First-principles data

Crystal; Symmetry; System; Method; Remark; Total magnetic moment per atom [Bohr magnetons per atom]; observed
Ti2ZnNiO6; R3, No. 146; -; DFT-PBEsol; -; 0.20; -
CrTi2N3; P-3m1, No. 164; -; DFT-r2SCAN; -; 0.37; -
VMoS2Se2; P-6m2; +2.4% biaxial strain in the (0001) plane; PBE+D3(BJ); -; 0.15; -
TiMnSe2Br2; Pmm2, No. 25; -; PBE+D2; -; 0.82; -
SnCoLi2; P-3m1, No. 164; -; DFT-PBE; -; 0.08; -
NbVS4; P-6m2, No. 187; -; PBE+D3(BJ); -; 0.16; -
tetrataenite (FeNi); -; uniaxially strained by +1.6% along [001]; DFT-PBEsol; -; 1.57; unstrained Fe0.5Ni0.5 (alloy, Fm-3m): saturation moment per atom = 1.56 μB (single crystal, 300 K, disordered, volume magnetization)
CuTaCo2; P4/mmm; on the lattice of TiTaCo2; r2SCAN+rVV10; -; 0.68; -
NbV2TiO8; Pmmm, No. 47; at p = 10 GPa; DFT-PBEsol; -; 0.23; -
MnZnS2; R3m, No. 160; -; DFT-r2SCAN; not the ground state; 1.25; -
ZnMn3Rb4F12; Im-3m, No. 229; -; DFT-r2SCAN; -; 0.25; -
Ru3Mn; P2/m, No. 10; constrained to the MnFe3 lattice; DFT-PBEsol; -; 0.41; -
Co4GeSi; R-3m, No. 166; -; DFT-PBEsol; -; 0.21; -
PdNi7; Fm-3m, No. 225; -; DFT-r2SCAN; -; 0.70; -
CoMnLaGe2; I-4m2, No. 119; -; DFT-PBE; "not the ground state; doubtful"; 0.45; -
Mn3CdTe4; P-3m1, No. 164; at p = 4.5 GPa; optB86b-vdW; -; 0.58; -
CrMnK2F7; Imma, No. 74; -; DFT-r2SCAN; -; 0.73; -
FeRuBi2O6; R3, No. 146; -; r2SCAN+rVV10; -; 0.49; -
Al3NiCoRu; P4mm, No. 99; constrained to the RuIrNiAl3 lattice; DFT-PBEsol; -; 0.00; -
B2 MnZn; Pm-3m; -; AM05+SOC; -; 0.00; -
V2NdPbO5; P4/mmm, No. 123; -; DFT-PBEsol; -; 0.49; -
MnFePd6; Fm-3m; -; DFT-PBEsol; -; 1.11; -
Fe2CuSe4; Fd-3m, No. 227; -; DFT (LDA); -; 0.15; -
CaCrMoO6; P312; on the lattice of CaTiMoO6; DFT (LDA); -; 0.22; -
WVSe5; Pmn21, No. 31; at p = 2.5 GPa; RPBE; -; 0.14; -
PtFe3Li3O8; R-3m, No. 166; -; DFT-PBEsol; not the ground state; 0.96; -
Sn2Fe3Mn3N2; P-4m2, No. 115; -; DFT-r2SCAN; -; 1.50; -
Pd4PtCo4Fe3; Pmm2, No. 25; -; WC; -; 1.44; -
Mn2SiTeO7; Cm, No. 8; -; RPBE; -; 0.73; -
tetragonal perovskite monostrontium ruthenate; I4/mcm, No. 140; biaxial ε∥ = +0.5%, (001) plane; DFT-PBEsol; -; 0.32; unstrained SrRuO3 (orthorhombic distorted perovskite (GdFeO3 type), Pnma): saturation moment per atom = 0.28 μB (high-field magnetization)
VTi3O6; Pm, No. 6; -; DFT-PBEsol; -; 0.01; -
cubic perovskite strontium cobaltate; -; AFM stacking of FM (111) layers; DFT-PBE; -; 0.00; SrCoO3 (cubic perovskite, Pm-3m): saturation moment per atom = 0.5 μB